Computed values

[GGA-PBEsol] Mn3OF5 (P-1, No. 2), +1.5% (001) biaxial strain (remark: not the ground state): atomic volume = 12 Å³ per atom
[AM05] rock-salt GaN (Fm-3m): atomic volume = 9 Å³ per atom [experiment: GaN (P63mc): volume = 11.52 Å³/atom (diffraction)]